| Formula | Symmetry | Case | Theory | Volume [Å³ per atom] | expt. |
|---|---|---|---|---|---|
| KMnCl3 | Pnma | - | r2SCAN+U+rVV10 | 23.9 | - |
| Ru₇TiB | Pmma | NSP calculation | DFT-r2SCAN | 13.0 | - |
| rhombohedral HoOF | - | - | r2SCAN+rVV10 | 12.6 | - |
| Bi₂LiSbO₆ | R3 | - | DFT-HSE06 | 13.6 | - |
| Al₂SiO₂N₂ | P2/m | - | DFT-r2SCAN | 11.3 | - |
| AuAgSe | Cmcm | - | r2SCAN+rVV10 | 22.7 | - |
| CdS₂O₇ | C2 | - | r2SCANh | 13.9 | - |
| Cr₂Ni₇O₁₀ | C2/m | - | r2SCAN+U | 9.6 | - |
| Ba2CuPdO4 | Pmma | - | r2SCAN+rVV10 | 16.7 | - |
| FePb₂IF₆ | P321 | - | r2SCAN+U | 21.5 | - |
| BaAl(BO3)(CO3) | R3c | - | DFT-PBE | 12.0 | - |
| H₃OI | R3m | - | r2SCAN+rVV10 | 16.0 | - |
| Hg₂NaAsBr₂ | I4̄2d | - | r2SCAN+rVV10 | 30.9 | - |
| K₂Rb₂CsBr₅ | Immm | - | DFT-r2SCAN | 40.9 | - |
| Pd₆BiTe₃ | C2/m | - | DFT-r2SCAN | 20.1 | - |
| Ga₂Pd₇ | P1̄ | - | DFT-PBE | 15.2 | - |
| Th₂EuAs₂ | R3̄m | - | DFT-r2SCAN | 30.2 | - |
| La₅Ge₃As | P6₃/mcm | - | DFT-PBE | 29.7 | - |
| BeCo₂Fe | P4/mmm | - | DFT-r2SCAN | 10.1 | - |
| Pt₃MnSb₈ | R3̄ | - | DFT-r2SCAN | 23.2 | - |
| SbS₂ClF₆ | Cm | - | rev-vdW-DF2 | 20.1 | - |
| 2H-SiC | P63mc | - | DFT-r2SCAN | 10.3 | volume 10.34 Å³/atom (diffraction) |
| RbSi₂As₂ | C2/m | - | DFT-r2SCAN | 25.9 | - |
| EuInBS4 | Cc | - | r2SCAN+rVV10 | 22.1 | - |